Simulation summary

We ran PET-MAD-S 1.6 (machine-learned potential) on Nb3Ta2C2N3 (space group Amm2, #38) (remark: without LO-TO splitting) and found that its highest-frequency Γ mode without LO–TO splitting is 604 cm⁻¹.
When Ba2BiTaO6 (space group R-3) (+1.6% biaxial strain in the (10-10) plane) is calculated with PBEsol (remark: doubtful: the cells may differ in a second way, such as a distortion that only some of them made, so their differences needn't come from the stated change), the strain energy per atom is 1.661 meV/atom and the avg. in-plane stress (+ = tension) is 2.139 GPa.
When ordered Si0.5Ge0.5 (space group Pm, #6) (+1.6% uniaxial deformation along [010], cell otherwise fixed) is calculated with PBE, the nearest-neighbor distance averaged over all atoms is 2.420 angstrom, the shortest Si–neighbor distance in the first coordination shell is 2.396 angstrom and the longest Si bond length in the first coordination shell is 2.458 angstrom.
When ordered Sn0.2Si0.3Ge0.5 (space group I-4m2, #119) ((001) plane strained biaxially by +1.2%) is calculated with vdW-DF (remark: doubtful), the strain energy per atom is 2.276 meV/atom.
When zinc-blende AlP (space group F-43m) (+0.8% biaxial strain in the (001) plane) is calculated with PBEsol+D3(BJ), the average volume per atom is 20.1 Å3/atom.
When Sn2GeSeTe2 (space group P-3m1, #164) is calculated with optB88-vdW, the theoretical E_gap is 0.24 eV.
When ordered Na0.8Li0.2Br (space group I4/mmm, #139) ([001] axis strained uniaxially by -1%) is calculated with PBE, the lowest optical phonon frequency at Γ (imaginary shown as negative) is -104.5 cm⁻¹ and the mean high-frequency relative permittivity is 2.922.
We ran PBEsol on a freestanding sheet of Ga2AlIn3Se6 and found that its a-axis lattice constant is 6.685 angstrom, its nearest-neighbor distance averaged over all atoms is 2.544 angstrom, its thickness between the outermost atoms is 5.106 angstrom, its shortest Se–neighbor distance in the first coordination shell is 2.467 angstrom and its longest Se bond length in the first coordination shell is 2.626 angstrom.
When WSnO5 (space group Pmn2_1, #31) (-3.6% uniaxial deformation along [001], cell otherwise fixed) is calculated with PBEsol, the theoretical min. direct gap is 1.046 eV.
We ran PBEsol on ordered Ge0.5Si2.5N4 (space group I-4, #82) (remark: doubtful: it includes the strain energy of another functional's geometry) and found that its formation enthalpy is -1.10 eV per atom.
When TaZrGe2 (space group Pmm2, #25) (under 2.5 GPa) is calculated with PBEsol, the average volume per atom is 17.4 Å3/atom.
In the lab, AlNi (Pm-3m) shows a volume of 11.96 Å³/atom (diffraction). We ran EAM (force field) on AlNi (space group C2/m, #12) and found that its average volume per atom is 12.3 Å3/atom.
When Ni5Cu3 (space group I4/mmm, #139) is calculated with PBE, the average volume per atom is 11.2 Å3/atom.
We ran PET-OMat-S (machine-learned potential) on WHfO2 (space group P-6, #174) (remark: without LO-TO splitting) and found that its highest-frequency Γ mode without LO–TO splitting is 493 cm⁻¹.
We ran PET-OMat-S+D3(BJ) (machine-learned potential) on ordered MoS1.5Te0.5 (space group P3m1, #156) ([0001] axis strained uniaxially by -1.5%) and found that its lowest optical phonon frequency at Γ (imaginary shown as negative) is 33.13 cm⁻¹.
We ran HSE06 on TaNb2AsO10 (space group Pm) and found that its theoretical E_gap is 3.17 eV.
When CoMoSi (space group F-43m, #216) is calculated with PBE, the magnetic moment is 0.23 μ_B/atom.
When Mg6S5Se (space group P3m1, #156) is calculated with PBEsol, the formation enthalpy is -1.38 eV per atom.
We ran r2SCAN on CoSe (space group P63/mmc) and found that its lowest optical phonon frequency at Γ (imaginary shown as negative) is 105.7 cm⁻¹.
Measurements on unstrained ZnS (4-layer polytype, P63mc) find a volume of 19.81 Å³/atom (diffraction). When 4H-ZnS (space group P63mc) (+1.6% biaxial strain in the (0001) plane) is calculated with PBE, the average volume per atom is 20.6 Å3/atom.
We ran PBE+D3 on a freestanding sheet of LaI2 (ε_biax = +3.2% in plane) and found that its density of states within about 0.2 eV of the Fermi energy is 0.479 states/eV per atom, its strain energy per atom is 20.32 meV/atom and its mean normal membrane stress (tension positive) is 1.879 N/m.
We ran MACE-MPA-0 (machine-learned potential) on C2Si3 (space group Cm, #8) (-3.6% uniaxial deformation along [100], cell otherwise fixed) and found that its strain energy per atom is 14.10 meV/atom and its σ_uniaxial (tensile > 0) is -11.04 GPa.
We ran PBE+D3(BJ) on ordered In0.5Ga0.5Se (space group R3m, #160) ((0001) plane strained biaxially by +3%) and found that its strain energy per atom is 11.76 meV/atom and its avg. in-plane stress (+ = tension) is 2.279 GPa.
We ran MEAM (force field) on Ni9Fe2Mn (space group P-3m1, #164) ((0001) plane strained biaxially by +1.5%) and found that its strain energy per atom is 5.151 meV/atom and its avg. in-plane stress (+ = tension) is 4.699 GPa.
We ran HSE06@PBE on α-AlAsO4 ([0001] axis strained uniaxially by +0.8%) and found that its theoretical E_gap is 5.68 eV.
We ran MACE-MPA-0 (machine-learned potential) on ordered W0.5Mo0.5O2 (space group P-42_1m, #113) (remark: doubtful: it relaxed to a cell whose proportions differ from the given one's by over 8%) and found that its average volume per atom is 12.5 Å3/atom.
When a freestanding sheet of MoSe2 (ε_biax = +0.5% in plane) is calculated with PBEsol, the theoretical E_gap is 1.53 eV.
Experimentally, unstrained Mn3SnN (T1 tetragonal (c/a > 1)) has an ordered moment of 3.5 μB (for Mn, Mn(III) site, approximate, preliminary data, neutron diffraction). When Mn3SnN (space group R-3m) (+2.4% biaxial strain in the (0001) plane, other dimensions held) is calculated with optB88-vdW, the density of states within about 0.4 eV of the Fermi energy is 0.700 states/eV per atom and the maximum spin magnetic moment on a single atom is 2.721 μB.
When NbW2 (space group I4/mmm, #139) is calculated with PBEsol, the density of states within about 0.2 eV of the Fermi energy is 0.392 states/eV per atom, the ⟨vF⟩ is 8.388 10⁵ m/s, the free-carrier plasma energy averaged over all directions is 7.140 eV, the Drude ħω_p (ab-plane component) is 7.337 eV, the free-carrier plasma energy in the c direction is 6.729 eV and the orientation-averaged ρλ product is 9.188 10⁻¹⁶ Ω m².
When SnCrTe3 (space group R-3, #148) is calculated with rev-vdW-DF2, the ρ is 6.239 g cm⁻³, the nearest-neighbor distance averaged over all atoms is 2.769 angstrom, the a-axis lattice constant is 7.086 angstrom, the lattice parameter c is 20.33 angstrom and the average nearest-neighbor distance at the 4-coordinate Sn site is 2.809 angstrom.
We ran PBE on Ir2PdPtSi4 (space group Pm, #6) and found that its average nearest-neighbor distance at the 10-coordinate Ir site is 2.644 angstrom.
We ran MACE-MPA-0 (machine-learned potential) on ErP2 (space group P6/mmm, #191) and found that its elastic constant C11 is 95.95 GPa, its elastic constant C12 is 108.9 GPa, its elastic constant C13 is 48.63 GPa, its elastic constant C33 is 228.3 GPa and its elastic constant C44 is 38.23 GPa.